First-principles data

- CoPdNi (space group I4mm), (100)-oriented surface, 6.6 Å film: PBE magnetization M 1.02 μB per atom
- rutile VO2 (space group P42/mnm), (001) surface, 5.6 Å film: r2SCAN magnetization M 0.33 μB per atom
- Fe (space group Fm-3m), (111) surface, 5.9 Å film: PBE (remark: doubtful) magnetization M 0.21 μB per atom
- MnAuIn4 (space group I422): MS2 magnetization M 0.64 μB per atom
- Fe3MnPtNi (space group P4mm): r2SCAN magnetization M 2.08 μB per atom
- KTiSe2 (space group R3m), (11-20)-oriented surface, 7.5 Å film: PBEsol magnetization M 0.24 μB per atom
- NbFeZn2 (space group P4/mmm), (110) surface, 3.9 Å film: PBEsol magnetization M 0.56 μB per atom
- L10 FeNi (space group P4/mmm): r2SCAN magnetization M 1.77 μB per atom [measured: Fe0.5Ni0.5 (alloy, Fm-3m): saturation moment per atom 1.56 μB (single crystal, 300 K, disordered, volume magnetization)]
- FeCo3, thin (001)-oriented layer, about 8 Å thick ({111} on the underlying cubic axes), with Mn for the outermost Fe: PBE magnetization M 1.89 μB per atom
- Ti5NiBPb2 (space group Amm2): PBEsol magnetization M 0.18 μB per atom
- FeSb2, (010) film, about 13 Å thick: PBE magnetization M 0.41 μB per atom
- Fe3Co2Pt (space group P2/m): PBEsol magnetization M 2.03 μB per atom
- Fe3Co2Ni (space group P4/mmm), (110)-oriented surface, 8.1 Å film: PBEsol magnetization M 2.11 μB per atom
- IrCoAl2 (space group P4/mmm): PBE magnetization M 0.06 μB per atom
- VSnSe4 (space group P2/m): LDA magnetization M 0.11 μB per atom
- Co (space group Fm-3m): r2SCAN magnetization M 1.83 μB per atom [measured: saturation moment per atom 1.74 μB (fcc, saturation magnetization)]
- CoFe (space group Cmme), (010) surface, 8.1 Å film: revPBE magnetization M 2.25 μB per atom
- B20 manganese silicide: PBE magnetization M 0.46 μB per atom [measured: saturation moment per atom 0.2 μB (cubic B20, single crystal, SQUID magnetometry)]
- CoPtNi (space group P2/m), (001)-oriented surface, 12.8 Å film: PBE magnetization M 0.98 μB per atom
- ScFeCl6 (space group R3): rev-vdW-DF2 magnetization M 0.62 μB per atom
- Ba4TiFeTa2O12 (space group I4/mmm): r2SCAN magnetization M 0.21 μB per atom
- Nb2VSnO8 (space group Imm2): r2SCAN magnetization M 0.23 μB per atom
- MnVO4 (space group Cmmm), (100)-oriented surface, 12.6 Å film: r2SCAN magnetization M 0.67 μB per atom
- CoAl3 (space group R-3m), (11-20)-oriented surface, 8.4 Å film: PBEsol magnetization M 0.18 μB per atom
- MnFe5 (space group C2/m): PBEsol magnetization M 1.89 μB per atom
- L12 AlFe3 (space group Pm-3m), (111) surface, 4.2 Å film: r2SCAN+rVV10 magnetization M 1.91 μB per atom
- copper(II) metasilicate (CuSiO3) (space group Pmma): LDA (remark: not the ground state) magnetization M 0.20 μB per atom
- Hf2VSe6 (space group C2/m): PBE+D3(BJ) magnetization M 0.13 μB per atom
- L10 CoPt (space group P4/mmm), (110)-oriented surface, 7.5 Å film: PBEsol magnetization M 1.16 μB per atom
- CdFeBr4 (space group C2/m): r2SCAN+rVV10 magnetization M 0.67 μB per atom
- NaMnP (space group P4/nmm), (100)-oriented surface, 5.6 Å film: PBE magnetization M 0.77 μB per atom
- TiVO4 (space group Cmmm): WC magnetization M 0.17 μB per atom